compound & space group & method & remark & result & lab value \\
\hline
monoclinic La$_2$Si$_2$O$_7$ & P2$_1$/c, no. 14 & DFT-r2SCAN & - & clamped-ion dielectric permittivity ε(∞) 3.21; ε$_{ionic}$ 8.04; n 1.79; double refraction 0.074; reflectance in the transparent region below the gap 0.081; electronic polarizability α$_e$ 16.2 Å³ per formula unit & La2Si2O7 (phase not stated): refractive index = 1.752 (at 589 nm, least principal value) \\
GaTiSbO6 & P42nm & DFT-HSE06 & - & clamped-ion dielectric permittivity ε(∞) 4.54; n 2.13; double refraction 0.136; reflectance in the transparent region below the gap 0.130; electronic polarizability α$_e$ 12.4 Å³ per formula unit & - \\
monoclinic BaCrTeO$_6$ & C2, no. 5 & r²SCAN and HSE06 & - & clamped-ion dielectric permittivity ε(∞) 3.71; ε$_{ionic}$ 8.83; n 1.93; double refraction 0.283; reflectance in the transparent region below the gap 0.100; electronic polarizability α$_e$ 15.1 Å³ per formula unit & - \\
tetragonal GaMoO$_4$ & I4$_1$md, no. 109 & r²SCAN+U and HSE06 & - & clamped-ion dielectric permittivity ε(∞) 5.30; ε$_{ionic}$ 21.7; n 2.30; double refraction 0.071; reflectance in the transparent region below the gap 0.156; electronic polarizability α$_e$ 8.96 Å³ per formula unit & - \\
Mg3Hf2ZrN6 & C2/m & DFT-HSE06 & - & clamped-ion dielectric permittivity ε(∞) 6.83; n 2.61; double refraction 0.340; reflectance in the transparent region below the gap 0.199; electronic polarizability α$_e$ 21.4 Å³ per formula unit & - \\
monoclinic Sr$_4$GeN$_4$ & C2/c, no. 15 & DFT-r2SCAN & - & clamped-ion dielectric permittivity ε(∞) 5.77; ε$_{ionic}$ 10.7; n 2.40; double refraction 0.080; reflectance in the transparent region below the gap 0.170; electronic polarizability α$_e$ 24.0 Å³ per formula unit & - \\
triclinic Sr$_4$Hf$_3$IrO$_{12}$ & P$\bar{1}$, no. 2 & DFT-HSE06 & - & clamped-ion dielectric permittivity ε(∞) 4.38; n 2.09; double refraction 0.050; reflectance in the transparent region below the gap 0.125; electronic polarizability α$_e$ 33.6 Å³ per formula unit & - \\
orthorhombic NaTiF$_4$ & Pbcn, no. 60 & r²SCAN+U and HSE06 & - & clamped-ion dielectric permittivity ε(∞) 2.08; ε$_{ionic}$ 4.43; n 1.44; double refraction 0.011; reflectance in the transparent region below the gap 0.033; electronic polarizability α$_e$ 5.02 Å³ per formula unit & - \\
Ti7O13 & P-1 & r²SCAN+U and HSE06 & - & clamped-ion dielectric permittivity ε(∞) 6.43; ε$_{ionic}$ 35.3; n 2.54; double refraction 0.508; reflectance in the transparent region below the gap 0.189; electronic polarizability α$_e$ 32.8 Å³ per formula unit & - \\
hexagonal Ba$_5$Ru$_2$O$_9$Br$_2$ & P6$_3$/mmc, no. 194 & r²SCAN and HSE06 & - & clamped-ion dielectric permittivity ε(∞) 3.71; ε$_{ionic}$ 8.72; n 1.93; double refraction 0.062; reflectance in the transparent region below the gap 0.100; electronic polarizability α$_e$ 43.3 Å³ per formula unit & - \\
β-MnO$_2$ & - & DFT-HSE06 & - & clamped-ion dielectric permittivity ε(∞) 8.50; n 2.92; double refraction 0.203; reflectance in the transparent region below the gap 0.239; electronic polarizability α$_e$ 4.73 Å³ per formula unit & refractive index = 2.4 (pyrolusite, at 589 nm) \\
tetragonal ThAl$_4$C$_4$ & I4/m, no. 87 & DFT-r2SCAN & has imaginary modes & clamped-ion dielectric permittivity ε(∞) 11.6; n 3.41; double refraction 0.189; reflectance in the transparent region below the gap 0.299; electronic polarizability α$_e$ 21.0 Å³ per formula unit; maximum polar-mode LO frequency ω$_{LO}$ 783 cm^-1 & - \\
Cu4O(SeO3)3 & P-1 & DFT-HSE06 & - & clamped-ion dielectric permittivity ε(∞) 3.41; n 1.85; double refraction 0.073; reflectance in the transparent region below the gap 0.088; electronic polarizability α$_e$ 25.9 Å³ per formula unit & - \\
tetragonal Sr$_2$RhTaO$_6$ & I4/m, no. 87 & DFT-HSE06 & - & clamped-ion dielectric permittivity ε(∞) 4.97; n 2.23; double refraction 0.006; reflectance in the transparent region below the gap 0.145; electronic polarizability α$_e$ 17.0 Å³ per formula unit & - \\
tetragonal BiIn$_2$S$_4$ & P4/nnc, no. 126 & r²SCAN and r²SCAN+rVV10 & - & clamped-ion dielectric permittivity ε(∞) 6.52; ε$_{ionic}$ 8.38; n 2.55; double refraction 0.011; reflectance in the transparent region below the gap 0.191; electronic polarizability α$_e$ 29.2 Å³ per formula unit & - \\
monoclinic K$_3$LiIrO$_4$ & C2/c, no. 15 & r²SCAN and HSE06 & - & clamped-ion dielectric permittivity ε(∞) 3.24; ε$_{ionic}$ 6.06; n 1.80; double refraction 0.175; reflectance in the transparent region below the gap 0.082; electronic polarizability α$_e$ 15.0 Å³ per formula unit & - \\
SrLu2O4 & Cmcm & DFT-HSE06 & - & clamped-ion dielectric permittivity ε(∞) 3.71; n 1.93; double refraction 0.071; reflectance in the transparent region below the gap 0.100; electronic polarizability α$_e$ 11.2 Å³ per formula unit & - \\
M-Nb2O5 & I4/mmm & DFT-r2SCAN & has imaginary modes & clamped-ion dielectric permittivity ε(∞) 4.80; n 2.19; double refraction 0.120; reflectance in the transparent region below the gap 0.139; electronic polarizability α$_e$ 13.3 Å³ per formula unit; maximum polar-mode LO frequency ω$_{LO}$ 1015 cm^-1 & Nb2O5 (B, C2/c): refractive index = 2.64 (at 632.8 nm) \\
orthorhombic Ca$_5$Se$_4$S & Immm, no. 71 & r²SCAN and r²SCAN+rVV10 & - & clamped-ion dielectric permittivity ε(∞) 5.01; ε$_{ionic}$ 5.83; n 2.24; double refraction 0.001; reflectance in the transparent region below the gap 0.146; electronic polarizability α$_e$ 34.4 Å³ per formula unit & - \\
pyrochlore Y$_2$Ti$_2$O$_7$ & Fd$\bar{3}$m, no. 227 & DFT-HSE06 & - & clamped-ion dielectric permittivity ε(∞) 4.86; n 2.20; double refraction 0.000; reflectance in the transparent region below the gap 0.141; electronic polarizability α$_e$ 17.3 Å³ per formula unit & refractive index = 2.34 (quoted bulk value) \\
cubic Ba$_2$AgBi & Fm$\bar{3}$m, no. 225 & r²SCAN and r²SCAN+rVV10 & - & clamped-ion dielectric permittivity ε(∞) 25.7; ε$_{ionic}$ 12.5; n 5.07; double refraction 0.000; reflectance in the transparent region below the gap 0.449; electronic polarizability α$_e$ 30.9 Å³ per formula unit & - \\
monoclinic Cu$_2$MgF$_8$ & P2$_1$/c, no. 14 & DFT-HSE06 & - & clamped-ion dielectric permittivity ε(∞) 2.52; n 1.59; double refraction 0.283; reflectance in the transparent region below the gap 0.052; electronic polarizability α$_e$ 10.5 Å³ per formula unit & - \\
hexagonal La$_3$(SeO$_3$)$_4$F & P6$_3$mc, no. 186 & DFT-HSE06 & - & clamped-ion dielectric permittivity ε(∞) 2.83; n 1.68; double refraction 0.013; reflectance in the transparent region below the gap 0.065; electronic polarizability α$_e$ 33.2 Å³ per formula unit & - \\
orthorhombic Bi$_3$NbO$_7$ & C222$_1$, no. 20 & DFT-HSE06 & - & clamped-ion dielectric permittivity ε(∞) 5.89; n 2.43; double refraction 0.056; reflectance in the transparent region below the gap 0.173; electronic polarizability α$_e$ 24.2 Å³ per formula unit & - \\
orthorhombic BaCoOS & Cmcm, no. 63 & r²SCAN and HSE06 & - & clamped-ion dielectric permittivity ε(∞) 5.05; ε$_{ionic}$ 8.86; n 2.25; double refraction 0.121; reflectance in the transparent region below the gap 0.147; electronic polarizability α$_e$ 10.5 Å³ per formula unit & - \\
orthorhombic Cs$_2$SnAs$_2$ & Ibam, no. 72 & r²SCAN and r²SCAN+rVV10 & - & clamped-ion dielectric permittivity ε(∞) 5.79; ε$_{ionic}$ 4.43; n 2.41; double refraction 0.549; reflectance in the transparent region below the gap 0.170; electronic polarizability α$_e$ 28.8 Å³ per formula unit & - \\
monoclinic Mg$_4$SiS$_6$ & Cc, no. 9 & DFT-r2SCAN & - & clamped-ion dielectric permittivity ε(∞) 4.22; ε$_{ionic}$ 5.60; n 2.05; double refraction 0.031; reflectance in the transparent region below the gap 0.119; electronic polarizability α$_e$ 29.4 Å³ per formula unit & - \\
trigonal Mg$_7$Mn$_5$O$_{12}$ & P3m1, no. 156 & DFT-HSE06 & - & clamped-ion dielectric permittivity ε(∞) 3.62; n 1.90; double refraction 0.024; reflectance in the transparent region below the gap 0.097; electronic polarizability α$_e$ 26.7 Å³ per formula unit & - \\
Li3Nb4O12 & P1 & r²SCAN and HSE06 & - & clamped-ion dielectric permittivity ε(∞) 4.75; ε$_{ionic}$ 34.4; n 2.18; double refraction 0.109; reflectance in the transparent region below the gap 0.138; electronic polarizability α$_e$ 28.6 Å³ per formula unit & - \\
SnV2O7 & Pa-3 & DFT-r2SCAN & - & clamped-ion dielectric permittivity ε(∞) 3.47; ε$_{ionic}$ 5.26; n 1.86; double refraction 0.000; reflectance in the transparent region below the gap 0.091; electronic polarizability α$_e$ 18.2 Å³ per formula unit & - \\
BaFeSi4O10 & P21212 & r²SCAN+U and HSE06 & - & clamped-ion dielectric permittivity ε(∞) 2.59; ε$_{ionic}$ 4.92; n 1.61; double refraction 0.013; reflectance in the transparent region below the gap 0.054; electronic polarizability α$_e$ 18.7 Å³ per formula unit & BaFeSi4O10 (gillespite, P4/ncc): refractive index = 1.619 (at 589 nm, along c), size of the birefringence = 0.002 (single crystal, at 589 nm) \\
trigonal TmCrTeO$_6$ & P$\bar{3}$1c, no. 163 & DFT-HSE06 & - & clamped-ion dielectric permittivity ε(∞) 3.82; n 1.95; double refraction 0.161; reflectance in the transparent region below the gap 0.104; electronic polarizability α$_e$ 12.4 Å³ per formula unit & - \\